DFT results

Q: What does AM05 give for SnGe5Si10 in P1 (remark: doubtful)?
A: The electron effective mass is 0.23 electron masses.

Q: What does PBE give for cubic NiAsSe in P2$_{1}$3, No. 198?
A: The lattice constant a is 5.880 Å.
In experiments on it, a = 5.845 Å.

Q: What does PBE give for a monoclinic GeTi$_{2}$O$_{6}$(001) slab in C2, No. 5 (5.9 Å film)?
A: The theoretical smallest direct gap is 3.370 eV.

Q: What does HSE06@PBE give for a sheet of SnPtSe4 in P21/m (2 layers)?
A: The theoretical band gap is 1.40 eV.

Q: What does PET-OMAD-S (machine-learned potential) give for orthorhombic GaIn$_{2}$ in Fmmm, No. 69 (remark: doubtful)?
A: The formation energy is 0.04 eV per atom.

Task: estimate the HSE06 result for substitutional B on the Zn site in rhombohedral ScZnInO4 in R3m (on 1 of 4 sublattice sites) (remark: doubtful).
Answer: net spin moment of the cell 0.499 μB and largest spin moment on one atom 0.036 μB

Task: estimate the PBEsol result for a monoclinic BiSbSeTe$_{2}$(010) slab in Cm, No. 8 (6.4 Å film).
Answer: mean distance to the nearest neighbour 2.793 Å, distance between the film's outermost nuclei 4.644 Å and shortest distance between two atoms 2.700 Å

Task: estimate the PBEsol result for a rutile-type iridium oxide(100) slab (9.0 Å film).
Answer: work function 6.26 eV

Q: What does PBE give for an Ag$_{\mathrm{Cd}}$ center in zinc-blende cadmium oxide (1 in 16) (remark: doubtful)?
A: The substitution energy is 2.83 eV.

Q: What does LAK give for monoclinic TiHfC$_{2}$ in C2/m, No. 12?
A: The density of states within about 0.4 eV of the Fermi level is 0.128 states/eV per atom.

Q: What does r2SCAN give for monoclinic Al$_{7}$Cu in P2/m, No. 10?
A: The density of states within about 0.4 eV of the Fermi level is 0.363 states/eV per atom.

Task: estimate the PBEsol result for Ga substituting for Au (site 1 of 3) in Au3CuSn4 in P2/m (8.33% Ga).
Answer: lattice constant a 5.376 Å, lattice constant b 4.278 Å, lattice constant c 7.499 Å, mean distance from the doped site to its 8 nearest neighbours 2.793 Å and change in volume per atom 0.248 %

Q: What does r2SCAN give for a neutral V$_{\mathrm{Ta}}$ center (3-fold site) in hexagonal AlTa$_{3}$C$_{2}$ in P6$_{3}$/mmc, No. 194 (48-atom cell)?
A: The density of states within about 0.4 eV of the Fermi level is 0.234 states/eV per atom.

Q: What does PBEsol give for a rhombohedral CrTiC$_{2}$(11-20) slab in R-3m, No. 166 (4.4 Å film)?
A: The work function is 4.35 eV.

Task: estimate the PBEsol result for a neutral V$_{\mathrm{Sb}}$ center in tetragonal La$_{2}$Sb in I4/mmm, No. 139 (30-atom cell).
Answer: density of states within about 0.4 eV of the Fermi level 1.246 states/eV per atom

Task: estimate the PBEsol result for a wurtzite zinc sulphide(10-10) slab (6.7 Å film) (remark: doubtful: it includes the strain energy of another functional's geometry).
Answer: surface energy 0.46 J/m²

Q: What does PBEsol give for a hexagonal PbMg$_{5}$(10-10) slab in P-62m, No. 189 (14.5 Å film)?
A: The surface energy is 0.81 J/m².

Task: estimate the PBE0@PBE result for the (010) surface of SiCO4 in Cc (11.7 Å film).
Answer: ionization energy 10.15 eV

Task: estimate the PBEsol result for a N$_{\mathrm{O}}$ center (site 2 of 3) in tetragonal SLAO (SrLaAlO$_{4}$) in I4mm, No. 107 (1 in 20).
Answer: net spin moment of the cell 1 μB and largest spin moment on one atom 0.563 μB

Task: estimate the r2SCAN result for an orthorhombic NbTiHfN$_{3}$(010) slab in Imm2, No. 44 (4.4 Å film).
Answer: density of states within about 0.2 eV of the Fermi level 0.462 states/eV per atom

Task: estimate the HSE06 result for a Si$_{\mathrm{In}}$ center (next to 1 In and 3 Se) in trigonal GaIn$_{3}$TeSe$_{3}$ in P3m1, No. 156 (16.7% Si) (remark: doubtful: the step to a band edge, which was taken from another method's bands, may not hold here).
Answer: theoretical gap between filled and empty levels 0.000 eV

Task: estimate the SevenNet-l3i5 (machine-learned potential) result for a 2D sheet of ZrHf$_{2}$Se$_{4}$S$_{2}$.
Answer: mean in-plane Young's modulus of the sheet 54.57 N/m

Task: estimate the LDA result for trigonal Ge$_{2}$Bi$_{2}$Se$_{5}$ in P-3m1, No. 164.
Answer: hole mass (harmonic mean over directions) 0.230 m_e

Task: estimate the LDA result for monoclinic NiPt$_{3}$Si$_{4}$ in Cm, No. 8 (remark: doubtful: it includes the strain energy of another functional's geometry).
Answer: formation energy -0.69 eV per atom